Calculated properties

| Crystal | Space group | System | measured | Functional | Remark | Result |
|---|---|---|---|---|---|---|
| HfV2WO10 | P4 | - | - | mBJ | doubtful | electron effective mass m* 1.38 m_e |
| NaMoW2Se3 | P2_1/m | - | - | SevenNet-0 (machine-learned potential) | - | arithmetic mean of the Voigt and Reuss shear moduli 13.72 GPa; E_VRH 36.30 GPa; νH 0.323; speed of sound (longitudinal, polycrystalline) 2.564 km s⁻¹; speed of sound (shear waves, polycrystal) 1.312 km s⁻¹; Debye temperature from elastic constants 157.3 K |
| CaRu2BGe2 | P4/mmm | - | - | DFT-PBEsol | - | atomic volume 15.5 Å³/atom |
| MnGa2S4 | P-3m1 | - | MnGa2S4 (I-4): band gap 3.75 eV (single crystal, along c, spectroscopic ellipsometry) | DFT-HSE06 | not the ground state; doubtful | calculated band gap 0.96 eV |
| BaCa3Rh6Cu2 | R3m | - | - | MACE-MPA-0 (machine-learned potential) | - | arithmetic mean of the Voigt and Reuss shear moduli 37.64 GPa; E_VRH 99.69 GPa; second-order elastic constant C11 159.2 GPa; second-order elastic constant C12 84.16 GPa; second-order elastic constant C13 55.48 GPa; second-order elastic constant C33 147.5 GPa |
| SrHOBr | P6_3mc | - | - | HSE12 | - | electron effective mass m* 0.35 m_e |
| Rh2Ni | C2/m | - | - | DFT-r2SCAN | - | net magnetic moment μ 0.63 Bohr magnetons per atom |
| rock-salt SnTe | Fm-3m | +0.5% uniaxial strain along [111] | unstrained SnTe (NaCl type, Fm-3m): band gap 0.18 eV (at L) | DFT (LDA) | - | calculated band gap 0.00 eV |
| Hf2VSe4Te2 | C2/m | - | - | rev-vdW-DF2 | - | net magnetic moment μ 0.16 Bohr magnetons per atom |
| CaMgGe2P4 | I-4 | - | - | DFT-PBEsol | doubtful: it relaxed to a cell whose proportions differ from the given one's by over 8% | electron effective mass m* 0.18 m_e |
| SnSi8C | R3m | - | - | DFT-PBEsol | - | second-order elastic constant C33 204.6 GPa; second-order elastic constant C44 44.83 GPa; νH 0.289; empirical Vickers hardness estimate 6.560 GPa; speed of sound (longitudinal, polycrystalline) 6.897 km s⁻¹; speed of sound (shear waves, polycrystal) 3.759 km s⁻¹ |
| In3GaSb4 | I-42m | uniaxial strain ∥ [110]: +1% | - | DFT-r2SCAN | doubtful: the gap is so narrow that the bands may be crossed or inverted | calculated band gap 0.02 eV |